Compound, Space group, System, expt., Theory, Remark, Result
AgLiSe4SiZn, "I-4, No. 82", -, -, PET-MAD-S 1.6+D3(BJ) (machine-learned potential), -, volume 22.8 Å³ per atom
Cu2LiP2, "I4/mmm, No. 139", -, "a = 3.887, c = 9.55 Å (diffraction)", DFT-r2SCAN, -, lattice constant a 3.854 Å; lattice constant c 9.475 Å; density 4.624 g/cm³; mean distance to the nearest neighbour 2.369 Å
SnSi7, Pmm2, at 0.5 GPa, -, DFT-PBEsol, -, theoretical band gap 0.16 eV
FeRuScZr, "F-43m, No. 216", -1.5% biaxial strain parallel to (001), -, PET-OMat-S (machine-learned potential), -, volume 15.9 Å³ per atom
Ag2Ga2S3Te, C2, +0.75% biaxial strain in the (010) plane, -, DFT-r2SCAN, -, lowest optical phonon at the zone centre (negative if imaginary) 24.31 cm⁻¹
AlPdTa, "I4mm, No. 107", -, -, DFT-PBEsol, -, elastic constant C13 146.7 GPa; elastic constant C33 269.6 GPa; elastic constant C44 123.4 GPa; Drude plasma energy (mean over directions) 4.040 eV; Drude plasma energy (in the basal plane) 4.224 eV; Drude plasma energy (along c) 3.646 eV
Pt2CdCu, P4/mmm, -, -, MACE-MPA-0 (machine-learned potential), -, shear modulus (Hill average) 60.67 GPa; Young's modulus (Hill average) 161.8 GPa; elastic constant C11 244.7 GPa; elastic constant C12 99.46 GPa; elastic constant C13 140.3 GPa; elastic constant C33 210.8 GPa
L11 CuNi, -, -, -, DFT-r2SCAN, -, lattice constant a 2.479 Å; lattice constant c 12.24 Å; density 9.349 g/cm³; mean distance to the nearest neighbour 2.479 Å; mean distance from Cu to its 12 nearest neighbours 2.485 Å
Au9NiPt2, "C2/m, No. 12", -, -, DFT-PBEsol, -, volume 16.1 Å³ per atom
ordered Cd0.2Zn0.8Se0.4Te0.6, "R3m, No. 160", +2% axial strain along [1-100] at fixed cross-section, -, PET-OMat-S (machine-learned potential), -, "energy relative to the unstrained cell 2.538 meV/atom; uniaxial stress, positive in tension 1.407 GPa"
BrIK4O, "I4mm, No. 107", -, -, SevenNet-l3i5 (machine-learned potential), -, volume 34.4 Å³ per atom
BGaLi2S4, "I-4, No. 82", keeping the Li2ScBS4 lattice, -, DFT-HSE06, -, theoretical smallest direct gap 4.503 eV
InN, F-43m, -0.8% biaxial strain in the (001) plane, "unstrained InN (cubic, F-43m): density = 6.97 g/cm³ (X-ray)", DFT-r2SCAN, -, density 6.865 g/cm³; mean distance to the nearest neighbour 2.163 Å; shortest distance from N to its first shell of neighbours 2.163 Å; longest distance from N to its first shell of neighbours 2.163 Å; strain normal to the (001) plane 1.070 %
tantalum arsenide, "I41md, No. 109", under 4 GPa, -, optB88-vdW, -, volume 17.4 Å³ per atom
AlF6Sr, "Fm-3m, No. 225", "+3.6% equibiaxial strain in (001), other strain components zero", -, DFT-r2SCAN, -, "density of states within about 0.2 eV of the Fermi level 1.774 states/eV per atom; energy relative to the unstrained cell 18.17 meV/atom; mean in-plane stress, positive in tension 3.768 GPa"
AlPtW, "P4/nmm, No. 129", -, -, DFT-HSE06, -, theoretical band gap 0.00 eV
F6NiPb, "R-3, No. 148", -, -, r2SCAN0, -, theoretical band gap 4.64 eV
HNa2RbTe, "P4/mmm, No. 123", -, -, DD-r2SCANH, -, theoretical smallest direct gap 4.098 eV
Sr3ZnCuO5, Imm2, -, -, DFT-PBEsol, -, bulk modulus 109 GPa
chalcopyrite As2BeSi, -, -, -, DFT (LDA), -, volume 18.5 Å³ per atom
HfO4Sn, "I41/amd, No. 141", -, -, WC, doubtful: it includes the strain energy of another functional's geometry, energy of formation -2.40 eV per atom
SrAl2S4, I422, "+1.6% biaxial strain in the (110) plane, other dimensions held", -, PET-OMat-S (machine-learned potential), without LO-TO splitting, top optical phonon 486 cm⁻¹
CaN4Si2Zn, "I-4, No. 82", -, -, PET-OMAD-S+D3(BJ) (machine-learned potential), without LO-TO splitting, top optical phonon 895 cm⁻¹
HgNa2S2, "I4/mmm, No. 139", keeping the Na2HgSe2 lattice, -, N12, -, lowest optical phonon at the zone centre (negative if imaginary) 39.59 cm⁻¹; mean electronic relative permittivity 3.522; long-wavelength refractive index (mean over directions) 1.877; birefringence (extraordinary less ordinary index) 0.413
Br6Rb3Y, "R-3, No. 148", keeping the Rb3ScBr6 lattice, -, DFT-PBEsol, -, static permittivity 6.3
ZrTaPd10, C2/m, -, -, DFT-r2SCAN, -, density 11.99 g/cm³; mean distance to the nearest neighbour 2.735 Å; lattice constant a 7.968 Å; lattice constant b 7.970 Å; lattice constant c 6.160 Å; β of the conventional cell 108.9 °
actinium oxide, "P-3m1, No. 164", -, -, DFT-HSE06, -, theoretical band gap 4.95 eV
CaO2SSi, "P4mm, No. 99", -, -, SevenNet-l3i5 (machine-learned potential), without LO-TO splitting, top optical phonon 617 cm⁻¹
CHf2N2Nb2, "Imm2, No. 44", -, -, HISS, -, density of states within about 0.2 eV of the Fermi level 0.220 states/eV per atom
rock-salt scandium monoselenide, "Fm-3m, No. 225", +1.5% biaxial strain parallel to (110), -, DFT-PBEsol, -, lowest optical phonon at the zone centre (negative if imaginary) 221.7 cm⁻¹
Al4GaN2P3, "I-4m2, No. 119", -, -, DFT-HSE06, -, energy of formation -0.71 eV per atom
Fe2PbS4, "I4/m, No. 87", -, -, DFT-HSE06, -, energy of formation -0.54 eV per atom